ThCs2Br6 in Fm-3m | DD-r2SCANH with spin-orbit coupling | calculated band gap 6.6 eV
Zr2Cs5Br2F11 in I4/mmm | r2SCAN | volume 27 Å³/atom
Hg3AsSe4I in P63mc | r2SCAN+D4 | calculated band gap 1.4 eV; vs expt.: optical gap = 2.13 eV (taken as an indirect gap, at an unstated temperature, from a Tauc plot of absorption, on a single crystal)
NiHf2N2 in I4/mmm | r2SCAN | density 12.62 g/cm³ | cohesive energy 6.95 eV/atom | states at Fermi level 0.33 per eV per atom
GdBiHfO2 in Cmcm | r2SCAN | energy of formation -2.6 eV/atom
FeCrVO7 in C2/m | r2SCAN+U | energy of formation -1.9 eV/atom
LiMn2Ti3O8 in R-3m | r2SCAN | energy of formation -2.8 eV/atom
SnPtSc2 in Pmn21 | r2SCAN | energy of formation -1.0 eV/atom
MnO in Pbca | HSE06 | volume 14 Å³/atom; vs expt.: MnO (Fm-3m): volume = 10.99 Å³/atom (diffraction)
ZnBeIr2 in P4/mmm | r2SCAN | bulk modulus 247 GPa
LaTe2S in Cmcm | rev-vdW-DF2 | net moment 0.0 μB/atom
Al3Co2(0001) slab in P-3m1 | r2SCAN | work function 4.5 eV
VBeCaN3 in P21 | derived from the RPA on formation and cohesion (on PBEsol's orbitals) | formation energy per N atom by the RPA -2.07 eV
AlZnPSe in Pmc21 | r2SCAN | electronic permittivity by r2SCAN 6.74
PdMn2Ca2Sb4 in P4mm | r2SCAN | volume 25 Å³/atom
NbBO4 in I41/amd | an optimally tuned hybrid with spin-orbit coupling | calculated band gap 4.7 eV
RhOBr in Pmmn | r2SCAN+D4 | net moment 0.0 μB/atom
Bi2OSe2 in P21/c | HSE06 | calculated band gap 1.6 eV
Fe5Mn3As4 in P4mm | r2SCAN | net moment 0.8 μB/atom
WCrMnO6 in P42nm | r2SCAN+U | net moment 0.0 μB/atom
Cs3Ta2Te6 in Cmmm | PBE | volume 45 Å³/atom
Cs3N3Se in P-421m, compare: mixture | BEEF-vdW against the same mixture (remark: relaxed again to a volume 8% larger than its try's) | energy in BEEF-vdW above the mixture of its competing phases 35 meV per atom
SiB2O5 in C2 | PBE | energy of formation -2.5 eV/atom
BeCr12GeO21 in P-1 | r2SCAN+U | energy of formation -2.3 eV/atom
AgGaSiSe4 in I-4 | r2SCAN+rVV10 | volume 25 Å³/atom
VO in P63/mmc | r2SCAN | largest atomic moment 1.97 μB | magnetisation 0.00 T | lead of parallel spins over the best other order -500 meV per magnetic atom
Cs5PtAu3 in Aea2 | HSE06 | calculated least direct gap 1.95 eV
V2CuNa2F14 in P-1 | r2SCAN+U+rVV10 | calculated band gap 0.5 eV
NbKSe2 in P63/mmc, neutral v_Se | r2SCAN | energy of a vacancy of the most electronegative element 4.22 eV | change of the net moment by a vacancy 0.00 μB
Ni2AlO4 in Fd-3m | r2SCAN (remark: the magnetic order is undecided) | largest atomic moment 1.34 μB | magnetisation 0.53 T | size of the spin polarisation at Fermi level 100 % | lead of parallel spins over the best other order 1 meV per magnetic atom
MnCrRb2As2 in Pccm | r2SCAN+rVV10 | net moment 0.0 μB/atom
CoBaO2 in P3121 | PBEsol+U+V (U and V by linear response) | band gap by PBEsol+U+V 2.38 eV